DFT results

At the r²SCAN level, a (010) slab of Ca2CuNiN2 in Pmmm (spin-restricted) shows an E_surf of 1.48 J m⁻².
According to r²SCAN+rVV10, a (001) slab of Ba2LaRh3Si3 in Pmmn has a work function of 2.51 eV.
According to r²SCAN, a (100) slab of CaIrSi3 in I4mm has a work function of 4.09 eV.
At the r²SCAN level, a (011) slab of Mg2Cu in Fddd shows an E_surf of 1.03 J m⁻².
At the r²SCAN level, the (121) surface of W2C in Pbcn shows a work function of 4.80 eV. Experiment gives W2C (phase not stated) a work function of 4.58 eV (Richardson constant 190 A/cm2K2).
At the r²SCAN+rVV10 level, Cd2Zr3Te8 in R-3m (spin-restricted) shows a D_calc of 5.92 g/cc, a cohesive energy of the solid of 3.88 eV atom⁻¹ and a Fermi-level density of states of 0.063 per eV per atom.
At the golden rule with model ε(q) on k·p from HSE with spin-orbit coupling, exact exchange interpolated by composition level, simulated GaInSb2 shows a log10 of the direct electron-electron-hole Auger recombination coefficient of -26.42 cm⁶/s and a log10 of the direct hole Auger coefficient Cp of -26.24 cm⁶/s.
According to r²SCAN, a (100) slab of Be4P6N12Se in I-43m has an E_surf of 2.71 J m⁻².
According to r²SCAN, a (111) slab of half-Heusler MgPtSn has an Ea(H2O(g) dissociative adsorption, r2SCAN) of 0.00 eV, a r2SCAN H2O* dissociation barrier of 0.48 eV, a r2SCAN transition-state energy for H2O dissociation of -0.32 eV, a r²SCAN adsorption energy E_ads of molecularly adsorbed H2O of -0.80 eV and a r²SCAN co-adsorption energy of adjacent H2O fragments of -1.03 eV.
According to DD-r²SCANH with spin-orbit coupling, Li3AgO2 in Ibam has a difference between the lowest direct and fundamental band gaps (E_dir − Eg) in DD-r2SCANH of 0.47 eV.
At the r²SCAN level, NpAu2 in P6/mmm shows a maximum on-site magnetic moment of 3.84 μB, a magnetisation μ0M of 0.00 T, an abs((N_↑ − N_↓)/(N_↑ + N_↓)) at EF of 0.0 % and a lowest energy among non-FM spin configurations, referenced to FM of -187 meV per magnetic atom.
At the r²SCAN level, Hg2Mo2O7 in P2/c shows a D_calc of 6.98 g/cc, a decomposition energy ΔEd (compound minus competing phases) of -4 meV atom⁻¹ and a cohesive energy of the solid of 4.55 eV atom⁻¹.
According to GGA-PBEsol, CeNiGa in P-62m has a net magnetization of 0.00 μB per atom.
According to r²SCAN+rVV10, pyrochlore Cd2Nb2O7 has an atomic volume of 12.6 Å3/atom. When it is measured, the volume is 12.67 Å³/atom (diffraction).
At the r²SCAN+rVV10 level, TlGaF4 in C2/c shows an atomic volume of 14.1 Å3/atom.
At the GGA-PBE level, a (112) slab of Ni2B in I4/mcm (spin-restricted) shows an E_surf of 2.25 J m⁻².